| compound | space group | case | method | result | lab value |
|---|---|---|---|---|---|
| trigonal NbSnS3Se | P3m1 | substitutional arsenic impurity at the sulfur site (AsS) (site 6 of 6), 1 out of 18 | r²SCAN+D3(BJ) | unit-cell parameter a 3.565 Å; length of lattice vector c 23.91 Å; average nearest-neighbor distance at the 3-coordinate dopant site 2.574 Å; ΔV/V (per-atom volumes) 0.218 % | - |
| MnBiO4 | I41/amd | - | r²SCAN | unit-cell parameter a 7.243 Å; length of lattice vector c 6.387 Å; density 6.501 g cm⁻³; average nearest-neighbour interatomic distance 1.810 Å; minimum nearest-neighbour distance 1.695 Å | - |
| tetragonal Mg2AgAlS4 | I-42m | - | r²SCAN | unit-cell parameter a 5.718 Å; length of lattice vector c 10.75 Å | - |
| orthorhombic lanthanum ferrite | Imma | - | r²SCAN | unit-cell parameter a 5.537 Å; lattice constant b 7.872 Å; length of lattice vector c 5.608 Å | - |
| trigonal RbAg3Se2 | P-3m1 | - | HSE06 | unit-cell parameter a 5.984 Å; length of lattice vector c 6.503 Å; density 4.669 g cm⁻³; average nearest-neighbour interatomic distance 2.711 Å; average distance d_avg from Ag to the 2 nearest atoms 2.505 Å | - |
| MgZn2-type TiZn2 | - | substitutional nickel impurity at the zinc site (NiZn) (12-fold site), 1 out of 24 | r²SCAN | unit-cell parameter a 5.011 Å; length of lattice vector c 8.081 Å; average nearest-neighbor distance at the 12-coordinate dopant site 2.666 Å; ΔV/V (per-atom volumes) -0.753 % | - |
| tetragonal Ba2Zr2O5 | P4/mmm | substitutional calcium impurity at the barium site (CaBa) (8-fold site), 1 out of 8 | r²SCAN | unit-cell parameter a 4.198 Å; length of lattice vector c 8.171 Å; average nearest-neighbor distance at the 8-coordinate dopant site 2.796 Å; ΔV/V (per-atom volumes) -1.979 % | - |
| URh2B2C | I4/mmm | - | GGA-PBEsol | unit-cell parameter a 3.723 Å; length of lattice vector c 10.27 Å | - |
| Sc4CSe3 | Cmmm | V substituting for Sc (12-fold site), 1 in 16 | r²SCAN | unit-cell parameter a 7.562 Å; lattice constant b 10.62 Å; length of lattice vector c 3.648 Å; average nearest-neighbor distance at the doped site 2.187 Å; ΔV/V (per-atom volumes) -0.814 % | - |
| SrY2F8 | C2 | S substituting for F (site 3 of 4), 1 in 24 | HSE06 | unit-cell parameter a 13.67 Å; lattice constant b 4.292 Å; length of lattice vector c 5.754 Å; average nearest-neighbor distance at the 2-coordinate dopant site 2.640 Å; ΔV/V (per-atom volumes) 5.759 % | - |
| monoclinic Ba2ZnO3 | C2/c | substitutional cobalt impurity at the zinc site (CoZn), 1 out of 4 | HSE06 | unit-cell parameter a 5.876 Å; lattice constant b 11.38 Å; length of lattice vector c 12.53 Å; average nearest-neighbor distance at the 4-coordinate dopant site 1.983 Å; ΔV/V (per-atom volumes) -0.102 % | - |
| triclinic RbC2O2 | P-1 | substitutional silicon impurity at the carbon site (SiC), 1 out of 12 | r²SCAN | unit-cell parameter a 4.167 Å; lattice constant b 7.029 Å; length of lattice vector c 6.763 Å; average nearest-neighbor distance at the doped site 1.556 Å; ΔV/V (per-atom volumes) 6.218 % | - |
| niobium trisulfide-I | P-1 | - | r²SCAN+rVV10 | unit-cell parameter a 4.995 Å; lattice constant b 6.755 Å; length of lattice vector c 9.184 Å | a = 4.963, b = 6.73, c = 9.144 Å (single crystal, single-crystal X-ray diffraction, on the paper's own axes) |
| monoclinic KTO | C2/c | substitutional barium impurity at the potassium site (BaK), 1 out of 8 | HSE06 | unit-cell parameter a 11.65 Å; lattice constant b 10.62 Å; length of lattice vector c 5.279 Å; average nearest-neighbor distance at the 5-coordinate dopant site 2.702 Å; ΔV/V (per-atom volumes) -0.240 % | - |
| Ge2Te3 | - | Al substituting for Ge (4-fold site) in a sheet, 25% Al | r²SCAN | unit-cell parameter a 6.960 Å; thickness between the outermost atoms 3.690 Å; average nearest-neighbor distance at the 4-coordinate dopant site 2.566 Å; relative change in area per atom -0.100 % | - |
| rhombohedral ordered SnS0.5Se0.5 | R3m | substitutional indium impurity at the tin site (InSn) (next to 3 S), 1 out of 14 | rVV10 | unit-cell parameter a 4.073 Å; length of lattice vector c 23.70 Å; average nearest-neighbor distance at the 3-coordinate dopant site 2.987 Å; ΔV/V (per-atom volumes) -0.631 % | - |
| trigonal HfZr4TiN6 | P3m1 | substitutional molybdenum impurity at the zirconium site (MoZr) (site 1 of 4), 1 out of 16 | r²SCAN | unit-cell parameter a 3.194 Å; length of lattice vector c 15.61 Å; average nearest-neighbor distance at the 6-coordinate dopant site 2.289 Å; ΔV/V (per-atom volumes) -0.692 % | - |
| rhombohedral ordered Cd0.2Hg0.2Zn0.6Te | R3m | - | r²SCAN | unit-cell parameter a 4.441 Å; length of lattice vector c 54.82 Å | - |
| rhombohedral IrPd3As8 | R-3 | substitutional silicon impurity at the arsenic site (SiAs) (next to 1 As and 3 Pd), 1 out of 16 | r²SCAN | unit-cell parameter a 8.460 Å; length of lattice vector c 10.47 Å; average nearest-neighbor distance at the 4-coordinate dopant site 2.436 Å; ΔV/V (per-atom volumes) -0.399 % | - |
| CsK3Au2Sb2 | Pm | - | r²SCAN | unit-cell parameter a 6.378 Å; lattice constant b 6.791 Å; length of lattice vector c 7.073 Å | - |
| tetragonal barium titanium sulfide | P4mm | - | r²SCAN | unit-cell parameter a 4.803 Å; length of lattice vector c 4.901 Å; density 4.133 g cm⁻³; average nearest-neighbour interatomic distance 2.542 Å; average distance d_avg from Ti to the 6 nearest atoms 2.426 Å | - |
| 2H-YCuO2 | - | substitutional lanthanum impurity at the yttrium site (LaY), 1 out of 8 | r²SCAN | unit-cell parameter a 3.573 Å; length of lattice vector c 11.32 Å; average nearest-neighbor distance at the 6-coordinate dopant site 2.405 Å; ΔV/V (per-atom volumes) 2.218 % | - |
| diamond-cubic Ge | Fd-3m | - | r²SCAN | unit-cell parameter a 5.674 Å | a = 5.65 Å (experimental reference value) |
| InAlP2 | I-42d | Ge substituting for In, 1 in 8 | r²SCAN | unit-cell parameter a 5.682 Å; length of lattice vector c 11.24 Å; average nearest-neighbor distance at the 4-coordinate dopant site 2.468 Å; ΔV/V (per-atom volumes) -0.806 % | - |
| tetragonal Mn3RhN | P-4m2 | substitutional nickel impurity at the rhodium site (NiRh), 1 out of 8 | r²SCAN | unit-cell parameter a 3.941 Å; length of lattice vector c 3.878 Å; average nearest-neighbor distance at the 12-coordinate dopant site 2.760 Å; ΔV/V (per-atom volumes) -0.426 % | - |
| YTiNO2 | I212121 | S substituting for N, 1 in 8 | r²SCAN | unit-cell parameter a 5.525 Å; lattice constant b 5.597 Å; length of lattice vector c 7.669 Å; average nearest-neighbor distance at the 2-coordinate dopant site 2.286 Å; ΔV/V (per-atom volumes) 3.246 % | - |
| tetragonal In3P2As | P-4m2 | substitutional gallium impurity at the indium site (GaIn) (site 2 of 3), 1 out of 24 | r²SCAN | unit-cell parameter a 4.213 Å; length of lattice vector c 17.84 Å; average nearest-neighbor distance at the 4-coordinate dopant site 2.449 Å; ΔV/V (per-atom volumes) -0.937 % | - |
| titanium dioxide-II | Pbcn | substitutional copper impurity at the titanium site (CuTi), with 25% copper | r²SCAN | unit-cell parameter a 4.515 Å; lattice constant b 5.455 Å; length of lattice vector c 4.885 Å; average nearest-neighbor distance at the 6-coordinate dopant site 1.938 Å; ΔV/V (per-atom volumes) -1.903 % | - |
| trigonal Ga2Al2NP3 | P3m1 | - | r²SCAN | unit-cell parameter a 3.676 Å; length of lattice vector c 12.15 Å | - |
| trigonal ordered PtS0.2Se1.6Te0.2 | P3m1 | - | r²SCAN+D3(BJ) | unit-cell parameter a 3.745 Å; length of lattice vector c 26.01 Å | - |
| trigonal Sr3Ca5LuAs6 | P31m | mid pair | r²SCAN | unit-cell parameter a 8.234 Å; length of lattice vector c 15.34 Å; shortest Lu–Lu distance 4.754 Å | - |
| sodalite-type tetracalcium trialuminate | - | substitutional yttrium impurity at the calcium site (YCa), 1 out of 8 | r²SCAN | unit-cell parameter a 8.806 Å; average nearest-neighbor distance at the 4-coordinate dopant site 2.199 Å; ΔV/V (per-atom volumes) 0.388 % | - |